Computed values

Compound  Space group  Case  Theory  Remark  Calculated energy band gap [eV]  lab value
InGaSe2  P63mc  -  DFT (LDA)  -  0.19  -
PdRuNi2Ge2Si2  Pm  20 GPa  optB88-vdW  -  0.00  -
bismuth orthotantalate  Pbcn  -  DFT-PBE  -  2.99  BiTaO4 (phase not stated): band gap 2.7 eV
InScAl2N4  P3m1  on the lattice of InGaAl2N4  DFT-PBE  -  1.67  -
Pb2SSe  R-3m  -  GW (G0W0 from PBEsol)  -  0.62  PbS0.5Se0.5 (alloy, Fm-3m): band gap 0.33 eV (300 K)
InTaSe4  P-6m2  0.5 GPa  optB88-vdW  -  0.00  -
Ga2NI  P-6m2  -  DFT (LDA)  -  0.00  -
L10 PtZn  P4/mmm  12 GPa  PBE+SOC  -  0.00  -
GaAl2Sb3  I-4m2  -1% uniaxial deformation along [001]  DFT-r2SCAN  -  0.97  -
Sn2SeTe  Pmn21  same cell size and shape as Ge2SeTe  DFT-HSE06  -  0.00  -
SnGeSi2O8  Immm  6 GPa  mBJ  -  4.46  -
ScSb3SeTe5  -  2D form  DFT-PBE  -  0.67  -
HfSSe  C2/m  -  r2SCAN+rVV10  -  0.90  -
bismuth tellurium chloride  P63mc  +0.75% uniaxial deformation along [0001]  r2SCAN+D3(BJ)  -  1.57  BiTeCl (P63mc): band gap 0.77 eV (an absorption edge that doping may raise slightly, at 5 K, by infrared transmission, on thin flakes)
L11 CuPt  -  -  MS2  -  0.00  -
PbVSe3  Pm-3m  -  DFT-HSE06  not the ground state  0.00  -
orthorhombic sodium metatantalate  Pnma  -  HSE06@PBE  -  4.40  band gap 3.91 eV
ZrSnSe4  -  2D form  MS2  -  0.00  -
Sr2FeNbO6  P4/mmm  -  HSE03  -  0.00  Sr2FeNbO6 (cubic double perovskite, Fm-3m): band gap 2.06 eV
tungsten(IV) selenide  -  2D form  DFT-HSE06  -  2.19  -
AuScO2  R-3m  -  DFT-PBE  -  1.84  -
hafnium zirconate  P-4m2  biaxial ε∥ = -0.8%, (110) plane  DFT-PBEsol  -  4.18  -
In4P3As  Cm  -  HSE06@PBE  -  1.02  -
Ge3SiO8  P2/m  10 GPa  DFT-PBEsol  -  2.69  -